Simulation summary

RuBC (Pmm2), 1/1 superlattice by HSE => calculated band gap 0.00 eV
CaCe3Se4 (Cmmm) by HSE => calculated band gap 0.00 eV
La2PdPtGa2N2 (P-4m2), 1 + 1 superlattice by HSE => calculated band gap 0.00 eV
Ga2S2Te (I4_1md) by DSH => calculated band gap 3.49 eV
SnSeS (I212121), 1 + 1 superlattice by evGW@r2SCAN (remark: doubtful: the k-mesh, or the interpolation on it, may be too coarse) => calculated band gap 3.41 eV; vs experiment: SnSeS (alloy, P-3m1): band gap = 1.59 eV (nanostructure, diffuse reflectance)
Mo2SiGe3 (Amm2) by GGA-PBEsol => calculated band gap 0.00 eV
Ti2Fe2Ir2AlGa (P-4m2), 2/2 superlattice by HSE => calculated band gap 1.51 eV
niobium diboride (R-3m) by MGGAC => calculated band gap 0.00 eV; vs experiment: NbB2 (phase not stated): band gap = 0 eV (metallic, no gap)